Simulation summary

Calculations on Tl4SiO4 (thallium orthosilicate) in I4_1/a with DFT-r2SCAN yield a net magnetic moment μ of 0.00 μB/atom.

Calculations on VNCl4 in P-1 with DFT-HSE06 yield a calculated E_g (direct) of 2.75 eV.

Calculations on Zn2GaO2(BO3) in Pbam with G0W0 with spin-orbit coupling yield a calculated E_gap of 5.13 eV.

With DFT-r2SCAN, we obtain for KICl4 (potassium tetrachloroiodate) in I4/mcm a volume per atom of 32.0 Å³/atom. Experiment gives KICl4 (P21/c) a volume of 32.35 Å³/atom (diffraction).

Calculations on BiWO3 in Pm-3m with DFT-PBEsol yield a density ρ of 11.51 g/cm3 and a density of states at the Fermi energy of 0.60 per eV per atom.

With DFT-r2SCAN, we obtain for Mg4CdIn in Amm2 a volume per atom of 21.9 Å³/atom.

Calculations on Cs2LiIrH6 in Fm-3m with DFT-r2SCAN yield a density ρ of 4.96 g/cm3, a formation energy with respect to competing phases of 191 meV/atom and an E_coh of 2.74 eV atom⁻¹.

With a calculation of effective masses (r²SCAN on HSE06+D3's structure, without spin-orbit coupling), we obtain for RbAgTe in P4/nmm a hole effective mass in the lightest direction of 0.44 m0, a hole effective mass in the heaviest direction of 28.72 m0, a VB1–VB2 splitting at the VBM of 0.00 eV, a minimum interband spacing to the next-higher band over near-edge electron states of 0.33 eV and a minimum VB1–VB2 splitting over states near the VBM of 0.00 eV.

With an optimally tuned hybrid (PBE-based, with a spin-orbit correction), we obtain for PbIF in P4/nmm a calculated difference between the minimum direct gap and the fundamental gap with the optimally tuned hybrid functional of 0.00 eV.

Calculations on ordered PdIn0.5Al0.5 in Fm-3m with a learned potential, harmonic, on a structure that the potential relaxed and DFT didn't yield a frequency of the softest zone-centre optic mode with a machine-learning interatomic potential (negative when imaginary) of 112 cm^-1, a highest Γ-point phonon frequency without LO-TO splitting (machine-learning potential) of 219 cm^-1, a lowest phonon frequency at cell-doubling wavevectors from a machine-learning potential (negative if imaginary) of 29 cm^-1, a most negative phonon frequency (MLIP, 0 if no imaginary modes) of 0 cm^-1, a highest phonon frequency from a machine-learned interatomic potential of 254 cm^-1 and an average phonon frequency from a machine-learning interatomic potential of 140 cm^-1.

With r²SCAN, of the electrons alone, at long wavelengths, we obtain for Cs10Zr5AsF27 in Cm a real part of the refractive index of 1.642 and an optical anisotropy Δn of 0.253.

With r²SCAN+rVV10, we obtain for NaI·2H2O in P-1 a formation energy of -1.18 eV atom⁻¹. As measured, it has a formation enthalpy of -883.2 kJ/mol for NaI(H2O)2 (298 K).